Simulation summary

Compound & Symmetry & Case & lab value & Method & Remark & Result \\
\hline
InVCSn & P3m1 & at 0.5 GPa & - & LDA & - & density of states within about 0.2 eV of the Fermi level 0.717 states/eV per atom; mean Fermi velocity 2.465 10⁵ m/s; spin polarisation near the Fermi level 24.77 %; largest spin moment on one atom 0.363 μB \\
HfZr3Ti2N6 & P-3m1 & - & - & PBEsol & - & energy of formation -1.93 eV per atom \\
GeSi5C2 & Pmm2 & - & - & PBE & - & lattice constant a 3.490 Å; lattice constant b 3.490 Å; lattice constant c 9.979 Å; density 3.239 g/cm³; mean distance to the nearest neighbour 2.111 Å; shortest distance from Si to its first shell of neighbours 1.994 Å \\
Mg2AsI & R3m & +3% [11-20] uniaxial strain & - & PBEsol & - & lowest optical phonon at the zone centre (negative if imaginary) 36.56 cm⁻¹ \\
Pd2TeSeS2 & P21 & P = 8 GPa & - & rVV10 & - & longest distance from S to its first shell of neighbours 2.573 Å; change in volume -15.10 % \\
SrSc2HfO6 & P4/mmm & - & - & PBE & - & lattice constant a 3.957 Å; lattice constant c 8.170 Å; density 5.868 g/cm³; mean distance to the nearest neighbour 2.140 Å \\
GeSi7C8 & P3m1 & - & - & GFN1-xTB (tight binding) & - & bulk modulus 200 GPa \\
chalcopyrite AISe & - & +1% equibiaxial strain in (001) & unstrained AgInSe2 (I-42d): highest zone-centre phonon = 219 cm⁻¹ (single crystal, polarised far-infrared reflectivity at room temperature) & PET-OMat-S (machine-learned potential) & without LO-TO splitting & top optical phonon 191 cm⁻¹ \\
Ge2COS & Cc & -1.5% equibiaxial strain in (001) & - & PBE & - & hole mass (harmonic mean over directions) 1.688 m_e; energy relative to the unstrained cell 3.204 meV/atom; mean in-plane stress, positive in tension -1.805 GPa \\
AlB2N3 & P-6m2 & - & - & PBEsol+D3(BJ) & - & volume 10.1 Å³ per atom \\
Tl4TiSnF12 & P-3m1 & - & - & MACE-MPA-0 (machine-learned potential) & without LO-TO splitting & top optical phonon 554 cm⁻¹ \\
NbWS2Se2 & P3m1 & -0.8% equibiaxial strain in (0001) & - & GFN1-xTB (tight binding) & - & volume 17.1 Å³ per atom \\
α-molybdenum diboride & - & - & volume = 8.27 Å³/atom (diffraction) & PBE & - & volume 8.8 Å³ per atom \\
Na2TaNbO6 & Fm-3m & -1% [110] uniaxial strain & - & r2SCAN & doubtful & hole mass (harmonic mean over directions) 1.582 m_e \\
Sc2InN3 & P4/mmm & - & - & HSEsol & doubtful: the step to a band edge, which was taken from another method's bands, may not hold here & calculated smallest direct gap 1.310 eV \\
Ti4HgPbC2 & P-6m2 & +1% biaxial strain in the (11-20) plane & - & PBEsol & - & lattice constant a 3.156 Å; lattice constant c 14.02 Å; density 8.627 g/cm³; mean distance to the nearest neighbour 2.341 Å; shortest distance from Pb to its first shell of neighbours 3.031 Å; longest distance from Pb to its first shell of neighbours 3.156 Å \\
CdSSe4 & Pmn21 & under uniaxial strain of +1.6% in the [100] direction, other dimensions fixed & - & HSE06@PBE & - & calculated band gap 1.33 eV \\
cubic trilithium bismuthide & - & - & band gap = 0.7 eV (thermal gap) & r2SCAN & - & calculated band gap 0.72 eV \\
AgCd2AlO4 & P2/m & - & - & PBEsol & - & density 7.399 g/cm³; mean distance to the nearest neighbour 2.100 Å; lattice constant a 5.629 Å; lattice constant b 3.000 Å; lattice constant c 5.664 Å; β of the conventional cell 96.26 ° \\
hafnium(IV) silicate & Ima2 & +1% [100] uniaxial strain & - & r2SCAN & doubtful & hole mass (harmonic mean over directions) 2.323 m_e \\
Ge2N2O & Cmc21 & - & - & PBE & - & mean electron mass 0.31 electron masses \\
Cd3MgSe2Te2 & P3m1 & - & - & HSE06@PBE & - & calculated band gap 1.15 eV \\
NaAlNBr & R3m & lattice fixed to that of CuAlNBr & - & r2SCAN+rVV10 & doubtful: the gap is so narrow that the bands may be crossed or inverted & calculated band gap 0.14 eV \\
Ta5NbSb2 & P-4m2 & +2% biaxial strain in the (001) plane & - & PBE & - & calculated band gap 0.00 eV \\
Nb2Mo4IrPt & Pm & -1.6% uniaxial strain along [010] & - & LDA & - & density of states within about 0.2 eV of the Fermi level 1.105 states/eV per atom; energy relative to the unstrained cell 5.585 meV/atom; uniaxial stress, positive in tension -7.338 GPa \\
FePt2Ni & Pmmm & +2.4% [001] uniaxial strain & - & PBE & - & net moment 1.08 μB per atom \\
Na5Cl4Br & R-3m & - & - & PET-OMat-S (machine-learned potential) & - & volume 24.0 Å³ per atom \\
SnSi3CGe3 & Cm & +1.5% [010] uniaxial strain & - & GFN1-xTB (tight binding) & - & calculated band gap 0.00 eV \\
HfVO4 & Pmc21 & -0.5% [001] uniaxial strain & - & LDA & - & density of states within about 0.4 eV of the Fermi level 0.297 states/eV per atom; largest spin moment on one atom 0.800 μB \\
bcc elemental ruthenium & - & - & Ru (P63/mmc): volume = 13.57 Å³/atom (diffraction) & BLYP & - & volume 14.9 Å³ per atom \\
MgCuZn & Imma & -0.8% equibiaxial strain in (001) & - & PBEsol & - & volume 14.6 Å³ per atom \\
SrLaFe2O5 & Pmc21 & - & - & r2SCAN & - & net moment 0.11 μB per atom \\